First-principles data

Experiment gives MnFe2Si (Fm-3m) a saturation moment per atom of 0.4625 μB (2 K, spontaneous magnetization). At the GGA-PBEsol level, cubic MnFe₂Si (Fm-3m, no. 225) shows a net spin moment of 0.8 μB per atom.
At the rVV10 level, gamma-InSe (R3m) (-3% uniaxial strain along [1-100]) shows a strain-induced change in total energy of 4.306 meV/atom and a σ (uniaxial, tension positive) of -1.490 GPa.
At the MACE-MPA-0 (machine-learned potential) level, TaIr5 (C2/m) shows a heat of formation of -0.4 eV per atom.
At the rVV10 level, trigonal W₂Mo₂S₇Se (P3m1, no. 156) (biaxially strained by +1.5% in the (0001) plane, cell otherwise fixed) (remark: without LO-TO splitting) shows a highest Γ-point phonon frequency of 433 cm⁻¹.
According to MACE-MPA-0 (machine-learned potential), tetragonal SrCu₂SiSe₄ (I-42m, no. 121) has a heat of formation of -0.7 eV per atom.
At the LDA level, tetragonal HfTaZnGa (I-4m2, no. 119) shows a heat of formation of -0.2 eV per atom.
At the BEEF-vdW level, rhombohedral MgZnSeTe (R3m, no. 160) shows a lowest zone-centre optic mode frequency (negative when imaginary) of 40.32 cm⁻¹.
At the HSE level, trigonal KLiPdF₆ (P312, no. 149) shows a computed direct band gap of 4.620 eV.
According to BLYP+U, rhombohedral PtNi₃O₆ (R3, no. 146) has a net spin moment of 0.0 μB per atom.
At the PBEsol+DMFT level, tetragonal HfNb₂Au (P4/mmm, no. 123) shows a max. long-lived d moment (PM state) of 0.131 Bohr magnetons, a max. d-shell μ_inst of 1.762 Bohr magnetons and a quasiparticle mass enhancement 1/Z of 1.103.
At the r²SCAN level, monoclinic Ca₃Sn₂PbTe₆ (C2/m, no. 12) (biaxially strained by +1% in the (001) plane, cell otherwise fixed) shows a lowest zone-centre optic mode frequency (negative when imaginary) of -48.67 cm⁻¹.
According to N12, tetragonal MgHg₄O₅ (I4/m, no. 87) has an average volume per atom of 14 Å3/atom.
At the r²SCAN level, rhombohedral Pt₂Au₃ (R-3m, no. 166) (ε_biax = -2% in the (0001) plane) shows a DOS within ~0.2 eV of EF of 0.409 states/eV per atom, a strain-induced change in total energy of 12.94 meV/atom and a half-trace of the in-plane stress tensor (compression negative) of -6.541 GPa.
According to LDA, Cd2Zn2S3Se (Cmm2) has a B0 of 71 GPa.
According to RPA@PBEsol, tetragonal Sc₂RuPt (P4/mmm, no. 123) (remark: doubtful: it includes the strain energy of another functional's geometry) has a heat of formation of -1.0 eV per atom.
According to LDA (VWN), hexagonal GaAlS₂ (P-6m2, no. 187) has a computed direct band gap of 1.986 eV.
At the GGA-PBEsol level, Cd3HgSTe3 (P3m1) shows a heat of formation of -0.3 eV per atom.
At the OFR2 level, trigonal HfTi₃Sn₂C₆ (P3m1, no. 156) (remark: doubtful: it includes the strain energy of another functional's geometry) shows a heat of formation of 0.0 eV per atom.
Experimentally, BaO (Fm-3m) at ambient pressure has a band gap of 4.2 eV (single crystal). According to HSE, rock salt barium monoxide (Fm-3m, no. 225) (under 4 GPa) has a computed band gap Eg of 3.2 eV.
In experiments on unstrained Ti2Se (Pnnm), the volume is 16.46 Å³/atom (diffraction). According to OFR2, hexagonal Ti₂Se (P6₃/mmc, no. 194) (ε_biax = -1.2% in the (0001) plane) has an average volume per atom of 17 Å3/atom.
According to AM05, Ga5Al2P3Sb4 (R3m) (remark: doubtful: it includes the strain energy of another functional's geometry) has a heat of formation of -0.2 eV per atom.
According to PET-MAD-S 1.6 (machine-learned potential), InAl2NAs2 (Imm2) has a heat of formation of -0.6 eV per atom.
At the MS-PBEl level, In3AlSb4 (R3m) shows a heat of formation of -0.1 eV per atom.
According to HSE06+D3(BJ), monoclinic tin sesquioxide (C2/m, no. 12) (ε_biax = +2% in the (001) plane) has an average volume per atom of 16 Å3/atom.
According to r²SCAN, rhombohedral Ba₂AgO₂Br (R-3m, no. 166) has a lowest zone-centre optic mode frequency (negative when imaginary) of 42.66 cm⁻¹, a mean κ_lat (T = 300 K) of 3.667 W/(m K), a lattice contribution to the thermal conductivity normal to the c axis at 300 K of 3.770 W/(m K), a c-axis phonon thermal conductivity κph at T = 300 K of 3.462 W/(m K) and an isotropic average of the lattice thermal conductivity tensor at 300 K in the absence of isotopic disorder of 3.691 W/(m K).
At the LDA level, tetragonal Ga₄PAs₂Sb (I-4, no. 82) shows a heat of formation of -0.3 eV per atom.
According to r²SCAN, pyrochlore-type scandium disilicate has a static εr of 23.
According to GGA-PBEsol, tetragonal Al₆As₅Sb (P-4m2, no. 115) (under 3 GPa) has a lowest zone-centre optic mode frequency (negative when imaginary) of 50.08 cm⁻¹, a mean κ_lat (T = 300 K) of 29.82 W/(m K), a lattice contribution to the thermal conductivity normal to the c axis at 300 K of 33.68 W/(m K), a c-axis phonon thermal conductivity κph at T = 300 K of 22.10 W/(m K) and an isotropic average of the lattice thermal conductivity tensor at 300 K in the absence of isotopic disorder of 29.99 W/(m K).
According to rVV10, rhombohedral BaCa₂I₆ (R-3m, no. 166) has a c13 of 10.29 GPa, a c33 of 20.96 GPa, a c44 of 6.64 GPa and a Poisson's ratio (Hill) of 0.299.
At the HSE level, rhombohedral Pb₃SiO₆ (R-3, no. 148) shows a computed direct band gap of 2.084 eV.
In the lab, Ga2Al3N5 (alloy, P63mc) shows a band gap of 5.0 eV (film, 10 K, band-edge photoluminescence peak). According to evGW0@r2SCAN, Ga2Al3N5 (R3m) (-3.6% biaxial strain in the (0001) plane, other dimensions held) has a computed band gap Eg of 4.3 eV.
At the GGA-PBEsol level, tetragonal ScCuOSe (P4/nmm, no. 129) shows a B0 of 102 GPa.